First-principles data

Within PBEsol, Na2HfZr3N6 (#8) is found to have a volume of 12.7 Å³/atom. vacancy-ordered double perovskite rubidium hexachlorostannate was studied in PET-OMAD-S (machine-learned potential), where its volume equals 28.6 Å³/atom. As measured, it has a volume of 28.94 Å³/atom (diffraction). ScGaN2 (#166) ([0001] axis strained uniaxially by +2%) was studied in r2SCAN, where its volume equals 10.6 Å³/atom. Rb4SeTe (#166) was studied in r²SCAN+D3(BJ), where its volume equals 46.5 Å³/atom. Within PET-OMat-S (machine-learned potential), Al3GaO6 (#7) is found to have a volume of 8.9 Å³/atom. Within LDA, MgHfAg2 (#225) is found to have a volume of 17.6 Å³/atom. Within PBEsol, Sc2ZrZn (#123) is found to have a volume of 20.3 Å³/atom. Y2PdGe (#38) was studied in PET-OMat-S (machine-learned potential), where its volume equals 23.0 Å³/atom.